First-principles data

[LAK] rock-salt NaCl (Fm-3m): cell parameter a = 5.553 Å [experiment: a = 5.64 Å (298 K)]
[DFT (PBE)] monoclinic gallium telluride (remark: without LO-TO splitting): top zone-centre optical mode = 269 cm-1 [experiment: highest zone-centre phonon 283.8 cm⁻¹ (monoclinic, angle-resolved polarized Raman)]
[hybrid DFT (HSE06)] NaBrO3 (sodium bromate) (P213): bulk elastic modulus = 27 GPa [experiment: bulk modulus 29.96 GPa (cubic, single crystal, 298 K, Hill average of single-crystal constants, adiabatic, ultrasonic pulse)]
[PBE+D3] YbP (Fm-3m): polycrystalline shear modulus G = 43.8 GPa, E (polycrystalline average) = 109 GPa, Poisson's ratio (polycrystalline average) = 0.248, elastic constant C11 = 193 GPa, elastic constant C12 = 11.9 GPa, elastic constant C13 = 11.9 GPa [experiment: C11 270.3 GPa (NaCl structure, single crystal, Brillouin scattering), C12 150.4 GPa (NaCl structure, single crystal, Brillouin scattering)]